DFT results

GW (G0W0@PBE) gives CuAu-ordered Ga0.5Al0.5N (+2.4% biaxial strain parallel to (001)) a calculated E_g^dir of 4.121 eV.
GW (G0W0@PBE) gives zinc-blende GaP (at 2 gigapascals) a calculated E_g^dir of 3.001 eV. In experiments on GaP (F-43m) at ambient pressure, the smallest direct gap is 2.78 eV (298 K, at zone centre).
WC predicts that cubic perovskite LiBaF3 (uniaxially strained by +1% along [001]) has a calculated E_g^dir of 6.487 eV. When unstrained LiBaF3 (Pm-3m) is measured, the optical gap is 10.08 eV (single crystal, VUV absorption edge).
PBE predicts that Ca1 Li2 O4 Pb1 (I-42m) has a calculated E_g^dir of 1.605 eV.
LDA predicts that fluorite CdF2 (-0.8% biaxial strain parallel to (001)) has a calculated E_g^dir of 3.338 eV. Experiment gives unstrained CdF2 (Fm-3m) a smallest direct gap of 8.7 eV.
PBE predicts that As1 B2 Sb1 (R3m) (+1.5% biaxial strain parallel to (11-20)) has a calculated E_g^dir of 1.262 eV.
HSE06@PBE gives zinc-blende AlAs (F-43m) a calculated E_g^dir of 2.780 eV. Measurements on it find a smallest direct gap of 2.9 eV (zinc blende, photoresponse of surface barrier contact).
r2SCAN predicts that Al1 Ga2 P2 Sb1 (I-4m2) (keeping the Ga2AlP2As lattice) has a calculated E_g^dir of 1.010 eV.